formula; symmetry; functional; remark; highest zone-center phonon [cm⁻¹]; observed
Li2PtAl intermetallic; F-43m, cubic; DFT (LDA); without LO-TO splitting; 454; -
rutile GeO2; P42/mnm, tetragonal; DFT (PBEsol); without LO-TO splitting; 817; highest zone-centre phonon = 873 cm⁻¹ (rutile-type, 300 K, micro-Raman spectroscopy)